Simulation summary

Au7Cu2 (space group P-62m), (10-10) surface, 13.3 Å film by BEEF-vdW (remark: doubtful: it includes the strain energy of another functional's geometry) -> surface formation energy 0.89 J/m²
Ba2Zn2O2SeTe (space group P3m1), N incorporated on the Se sublattice, 1 in every 4 substituted by r2SCAN -> substitutional energy 4.30 eV
RuCoAl2 (space group Pmm2), neutral Ru on the Co site (next to 8 Al, 4 Co and 2 Ru), calculated in a cell of 24 atoms by LDA -> N(E) within ~0.4 eV of EF 0.638 states/eV per atom
tetragonal scheelite bismuth vanadium tetraoxide, Ge incorporated on the vanadium sublattice, 1 in every 4 substituted by r2SCAN -> cell length a 5.105 Å, lattice parameter c 11.53 Å, average nearest-neighbor distance at the 4-coordinate dopant site 1.777 Å, relative change in volume per atom -1.421 %
Mg2Cd4Se3Te3 (space group Cm), In incorporated on the Mg sublattice (next to 3 Se and 1 Te), 1 in every 6 substituted by r2SCAN -> substitutional energy 2.13 eV
GaAl5SbAs5 (space group Pmm2) by MACE-MPA-0 (machine-learned potential) -> average volume per atom 24.3 Å³ per atom
YAgSnPbS4 (space group P2/m) by PBEsol -> GH 26.90 GPa, VRH Young's modulus 71.51 GPa, maximum zone-centre phonon frequency ω_max of the modelled cell 288.6 cm⁻¹, Poisson's ratio νH in the Hill approximation 0.330, longitudinal sound speed in the polycrystalline material 4.209 km s⁻¹, aggregate shear-wave velocity VS 2.122 km s⁻¹
Li4OBr2 (space group I4/mmm), (100) surface, 5.8 Å thick film by HSE12s -> calculated direct band gap 4.879 eV
BaCaY4O8 (space group F-43m) by AM05 -> average volume per atom 16.5 Å³ per atom
AgSbS (space group Pnma), (100) surface, 18.5 Å film by LDA -> valence band maximum below the vacuum level 4.87 eV
SrHOBr (space group C2/m), (010) surface, 4.2 Å thick film by MACE-MPA-0+D3(BJ) (machine-learned potential) -> surface formation energy 0.49 J/m²
KYRuH6 (space group F-43m), Ba substituting for K, 1 in 8 by PET-OMat-S (machine-learned potential) -> substitutional energy -0.68 eV
zinc orthosilicate (Zn2SiO4) (space group I-42d) by PBEsol -> cell length a 7.019 Å, lattice parameter c 6.427 Å [lab value: a = 7.007, c = 6.464 Å (diffraction structure refinement)]
WMoS3Se (space group Cm), neutral Se on the S site (site 2 of 3), 36-atom host supercell, chemical potentials taken from the elemental phases by r2SCAN+D3(BJ) -> formation energy 0.57 eV
In3GaAs4 (space group Cm), Al incorporated on the Ga sublattice (site 1 of 2), 1 in every 6 substituted by LDA -> calculated energy of the lowest unoccupied state relative to the highest occupied state 0.000 eV
Al5Se8 (space group F-43m) by PBEsol+D3 (remark: doubtful: it includes the strain energy of another functional's geometry) -> formation energy per atom -0.77 eV per atom